Within r2SCAN, Ca2LaNi4In2 (C2/m) is found to have a ρλ product along the least favorable axis of 29.8 ×10⁻¹⁶ Ω m².

Bi7Cu4S12 (C2/m) was studied in r2SCAN, where its Fermi-level density of states equals 0.13 per eV per atom.

C6H12Cl2GeSe2 (Cmc2_1) was studied in r2SCAN+rVV10, where its DOS effective mass md* of the conduction band equals 2.3 mₑ, its effective conduction band density of states (300 K) equals 8.8e+19 per cm³, its energy difference between the first and second conduction bands equals 0.11 eV, its effective mass of holes equals 0.56 mₑ, its mh* (DOS) equals 4.6 mₑ and its VB effective density of states at 300 K equals 2.5e+20 per cm³.

Ag2Au3 (P4/m) was studied in r2SCAN, where its unscreened free-carrier plasma energy ħω_p equals 7.85 eV, its minimum unscreened ħω_p over polarizations equals 7.67 eV, its localized surface plasmon resonance quality factor −ε1/ε2 at 633 nm equals 6.7, its total solar absorptance of an opaque surface equals 17 %, its luminous transmittance of a 10 nm thick film equals 64 % and its spectral extent of optical hyperbolicity equals 0.00 eV.

C3H8MgN2O6 (P2_12_12_1) was studied in r2SCAN+rVV10, where its atomic volume equals 9.9 Å³ per atom. Measurements on it find a volume of 10.10 Å³/atom (292 K, diffraction).

Within r2SCAN+U+rVV10, KAg2CuCl6 (P1) is found to have a 3p-projected electron count per Cl site in the occupied bands of 5.6 and an occupied Cl 3p band center relative to the Fermi level of -2.74 eV.

Within r2SCAN, BaPt3GaSi (Cmcm) is found to have a 4p-projected electron count per Ga site in the occupied bands of 2.3, an occupied Ga 4p band center relative to the Fermi level of -3.42 eV, a 3p-projected electron count per Si site in the occupied bands of 2.8 and an occupied Si 3p band center relative to the Fermi level of -4.45 eV.

BaHgO2 (P6_322) was studied in r2SCAN, where its me* in the ab plane equals 0.80 mₑ and its electron mass parallel to the c-axis equals 0.38 mₑ.

Within r2SCAN, BaSrGa2Al2 (P4mm) is found to have a 450 nm reflectance of 54 %, a 550 nm reflectance of 59 %, a 633 nm reflectance of 57 % and a 650 nm reflectance of 57 %.

LiMg2ScSe4 (P2/m) was studied in r2SCAN, where its hole effective mass at 8° from the normal to the bc plane equals 0.66 mₑ, its mh* along b equals 0.86 mₑ and its effective mass of holes at 8° to the c-axis equals 0.90 mₑ.

Cu2AlGeTe4 (I-42m) was studied in r2SCAN+rVV10, where its copper 3d density of states at the Fermi energy per eV per copper atom equals 0.14, its aluminum 3p density of states at the Fermi energy per eV per aluminum atom equals 0.11, its germanium 4s density of states at the Fermi energy per eV per germanium atom equals 0.42, its germanium 4p density of states at the Fermi energy per eV per germanium atom equals 0.092, its tellurium 5s density of states at the Fermi energy per eV per tellurium atom equals 0.018 and its tellurium 5p density of states at the Fermi energy per eV per tellurium atom equals 0.39.

Within r2SCAN, OsSi2 (C2/m) is found to have a lightness in the CIE L*a*b* color space of 71, a redness (a*) of 0.00, a b* (CIELAB color) of -4 and a CIELAB chroma C* of 4.

TiIrCu (Cmcm) was studied in r2SCAN, where its ε2 at 3 eV excluding the intraband (Drude) term equals 24 and its ε2 at 5 eV excluding the intraband (Drude) term equals 9.7.

Mg15In (P-6m2) was studied in r2SCAN, where its ρλ product along the least favorable axis equals 13.9 ×10⁻¹⁶ Ω m².

MgFeP4O12 (C2/c) was studied in HSE06, where its magnitude of the largest Fe magnetic moment within atomic spheres equals 3.46 Bohr magnetons.

Within HSE06, Rb2BeHfSe4 (Fddd) is found to have a calculated VBM–CBM gap of 3.31 eV.

TaSe2 (R-3m) was studied in r2SCAN+rVV10, where its Fermi-level density of states equals 0.54 per eV per atom.

Sb2TeI (R-3m) was studied in r2SCAN+rVV10, where its me* equals 0.22 mₑ.

Within r2SCAN, V2Rh5Ir (Amm2) is found to have a dNN(V–Ir) of 2.64 Å and a dNN(V–Rh) of 2.64 Å.

Within r2SCAN+U, Bi2Fe2O7 (Fd-3m) is found to have a wavelength of the reflectance dip of 480 nm and a reflectance at the dip minimum of 26 %.

Within r2SCAN, VAgAu4 (Pmmm) is found to have a nearest-neighbour spacing d(Au–Au) of 2.81 Å, a dNN(V–Au) of 2.81 Å and a dNN(Ag–Au) of 2.86 Å.

V5Mn4P4 (I4/m) was studied in r2SCAN, where its 3d-projected electron count per V site in the occupied bands equals 4.1, its occupied V 3d band center relative to the Fermi level equals -2.29 eV, its 3d-projected electron count per Mn site in the occupied bands equals 5.9, its occupied Mn 3d band center relative to the Fermi level equals -2.60 eV, its 3p-projected electron count per P site in the occupied bands equals 3.8 and its occupied P 3p band center relative to the Fermi level equals -5.43 eV.

Within r2SCAN, P2Te2O9 (Cc) is found to have a G of 41.6 GPa, an E-modulus of 101 GPa, a Poisson's ratio (μ) of 0.22, a mass density of 4.46 g/cm3, an incompressibility K of 56.4 GPa and a universal elastic anisotropy (AU) of 0.51.

Within r2SCAN, CuInSeS (I2_12_12_1) is found to have a 3d-projected electron count per Cu site in the occupied bands of 9.8, a Cu 3d-band center vs. VBM (occupied states) of -1.77 eV, a 5s-projected electron count per In site in the occupied bands of 1.0, an In 5s-band center vs. VBM (occupied states) of -6.85 eV, a 5p-projected electron count per In site in the occupied bands of 1.5 and a 4p-projected electron count per Se site in the occupied bands of 4.7.

Within r2SCAN, Ir2PdSn4 (R-3m) is found to have an iridium 5d density of states at the Fermi energy per eV per iridium atom of 0.45, a palladium 4d density of states at the Fermi energy per eV per palladium atom of 0.23, a tin 5s density of states at the Fermi energy per eV per tin atom of 0.058 and a tin 5p density of states at the Fermi energy per eV per tin atom of 0.30.

HfZnIn2 (P4/mmm) was studied in r2SCAN, where its ε2 at 3 eV excluding the intraband (Drude) term equals 18 and its ε2 at 5 eV excluding the intraband (Drude) term equals 13.

Within r2SCAN+rVV10, C10H18Cu2N4O10 (P-1) is found to have an opposite-spin valence band edge below the VBM of 0.45 eV and a CBM offset between the two spin channels of 0.80 eV.

Within HSE06, RbAgRhF6 (P312) is found to have a magnitude of the largest Rh magnetic moment within atomic spheres of 0.63 Bohr magnetons.

Ti3Zn2Ga (Cmmm) was studied in r2SCAN, where its magnetic moment per atom equals 0.00 μB per atom.

Within r2SCAN, Zr2Ni3Si5 (Ibam) is found to have a bulk modulus B0 of 176 GPa.

Within r2SCAN, Fe3Ni4Ir (C2/m) is found to have a ρλ product along the least favorable axis of 12.2 ×10⁻¹⁶ Ω m² and a spin polarization P of the electric current of 46 %.

Sc3Ni20P6 (Fm-3m) was studied in r2SCAN, where its average QTAIM atomic volume of Sc equals 10.1 Å^3, its average QTAIM atomic volume of Ni equals 11.7 Å^3 and its average QTAIM atomic volume of P equals 12.2 Å^3.